First-principles data

crystal, symmetry, system, functional, remark, result, experiment
Sb7Te, P3m1, -, DFT (LDA), -, bulk modulus K 30 GPa, -
Hf1 O6 V4, "Pnma, No. 62", -, r2SCAN+U, -, D_calc 6.57 g/cm³; decomposition energy (negative if stable) 36 meV atom⁻¹, -
Li5 Sb1 Te1(101), "P4/mmm, No. 123", -, r2SCAN+rVV10, -, semi-local DFT ionization potential (IP) 3.24 eV; semi-local DFT electron affinity (EA) 2.10 eV, -
MnP-type PdSi, Pnma, (011) surface, DFT (r2SCAN), -, surface energy per unit area 1.18 J/m², -
C6 K2 Ni2 O15, "R-3c, No. 167", -, r2SCAN+U, -, bulk modulus K 36 GPa, -
Hf1 Li2 O3, "C2/c, No. 15", -, DFT (r2SCAN), -, E_ST (hole) 0.76 eV; single-particle level of the hole polaron measured from the VBM 2.34 eV, -
PbAl4O7, C2/c, -, DFT (r2SCAN), -, ΔH_f -2.93 eV/atom, -
monoclinic In2Ge2O7(132), -, -, DFT (r2SCAN), -, surface energy per unit area 1.18 J/m², -
Al3 Cs1 Sb2 Te2, "I-4m2, No. 119", -, evGW0, -, calculated VBM–CBM gap 2.35 eV, -
AcSnGe, I41md, -, DFT (r2SCAN), -, volume per atom 29.7 Å³ per atom, -
Bi1 La1 O2 Te1(001), "I4mm, No. 107", -, r2SCAN+rVV10, may be polar, surface energy per unit area 0.93 J/m², -
AlTaO4, P3121, -, DFT (r2SCAN), -, volume per atom 18.5 Å³ per atom, AlTaO4 (C2/m): volume = 11.73 Å³/atom (diffraction)